First-principles data

Mg2CuGa4 (P4/mmm) / r2SCAN / ρ 5.44 g cm⁻³ / formation energy ΔE_cp relative to the most competing phases 114 meV atom⁻¹ / cohesive energy 2.72 eV/atom / Fermi-level density of states 0.28 per eV per atom
Zr2BeB3 (P6/mmm), (11-21) surface plane / r2SCAN / surface formation energy 3.0 J/m^2
Ba2GeSb2P2 (I2_12_12_1) / r2SCANh / formation energy from the elements -0.7 eV/atom
InAl4BiSb4 (R3m), (11-23) surface plane / r2SCAN+rVV10 / surface formation energy 0.7 J/m^2
Sc4ZrAu5 (P4/m) / r2SCAN / formation energy from the elements -0.8 eV/atom
zinc-blende beryllium selenide / HSE06 / average volume per atom 17 Å3/atom
Na8CaPdSc4O12 (P-1) / the Bethe-Salpeter equation (on r2SCAN's bands) / S_1 exciton binding energy (BSE) 2.560 eV / exciton singlet–triplet splitting 447.9 meV / energy spacing from the lowest singlet exciton (S_1) to the first nondark one 1556 meV / splitting between the lowest singlet and the lowest bright exciton 2469 meV
Ga3AlN4 (Pmn21) / r2SCAN / B_0 201 GPa
FeSi-type osmium monosilicide (P2_13), temperature: 600, bands: hse06, carriers: holes, doping: 19 / perturbation theory (r2SCAN) / electronic contribution to the dielectric constant as entered in AMSET 21.0
Tl2Sn2S5 (C2/c), (021) surface plane / r2SCAN+rVV10 / surface formation energy 0.3 J/m^2
ordered Ta0.5Nb2.5Ga (P-4m2) / PBEsol / average volume per atom 17 Å3/atom
iron pyrite (FeS2), (100) surface plane, spin-unpolarized / r2SCAN / VBM depth below vacuum 5.2 eV
Li10Au3Zn4GaAl2As10 (C2), (10-1) surface plane / r2SCAN / surface formation energy 0.5 J/m^2
NdRhSn (P-62m) / r2SCAN / Fermi velocity v_F 2.98 10⁵ m/s
Fe3Sn (Pm-3m) / r2SCAN / net magnetic moment μ 2.0 μB/atom; vs observed: Fe3Sn (P63/mmc): net moment 1.7 μB/atom (at 2 K, by SQUID magnetometry, on a single crystal)
HfTaAs2 (P-6m2) / Meep, on r2SCAN / image contrast of the mask's dense lines 94.5 % / mask-induced best-focus difference between two pitches 5.3 nm
MgHgO2 (R-3m) / an independent-particle absorption spectrum (r2SCAN, shifted to HSE06's gap) / computed absorption onset relative to the band gap 0.72 eV / birefringence Δn at 589 nm 0.409 / n(589 nm) 2.32
CuAuAsP3 (P-1) / r2SCAN+rVV10 / ρ 6.66 g cm⁻³ / formation energy ΔE_cp relative to the most competing phases 65 meV atom⁻¹ / cohesive energy 3.67 eV/atom
W4B3 (C2/m) / r2SCAN / ρ 15.84 g cm⁻³ / formation energy ΔE_cp relative to the most competing phases 106 meV atom⁻¹ / cohesive energy 7.43 eV/atom / Fermi-level density of states 0.45 per eV per atom
xenotime yttrium orthophosphate (I4_1/amd) / r2SCAN / formation energy from the elements -3.3 eV/atom
Sb4O5Cl2 (P2_1/c) / r2SCAN+rVV10 / B_0 38 GPa
La3Ga2AlCr2O12 (I4_1/acd) / r2SCAN / average volume per atom 13 Å3/atom
ZnBeO2 (I-42d), temperature: 300, grain: 20, mass of: Zn, mass: 24.3 / Boltzmann equation in r2SCAN, with Zn's mass set to 24.3 / Tr(κ_ph)/3 at T = 300 K from the phonon Boltzmann equation at the r2SCAN level, with one atomic species assigned a different mass 41.87 W m-1 K-1 / r2SCAN Boltzmann-transport lattice thermal conductivity κ_l along the best-conducting direction at 300 K after mass substitution on one element 43.42 W m-1 K-1 / smallest principal component of the lattice thermal conductivity tensor at 300 K from the Boltzmann transport equation with r²SCAN and a modified mass for one element 38.77 W m-1 K-1 / r2SCAN-BTE phonon thermal conductivity anisotropy factor (highest/lowest direction) at 300 K after changing the atomic mass of one element 1.12 / mean phonon thermal conductivity of the isotopically pure crystal at 300 K from the Boltzmann transport equation in r2SCAN, with the mass of one element altered 43.43 W m-1 K-1 / mean fractional linewidth ⟨Γ/ω⟩ at T = 300 K from the phonon BTE (r2SCAN, one element assigned a different mass) 0.56 %
Bi3Po4 (R-3m) / r2SCAN+rVV10 / average volume per atom 36 Å3/atom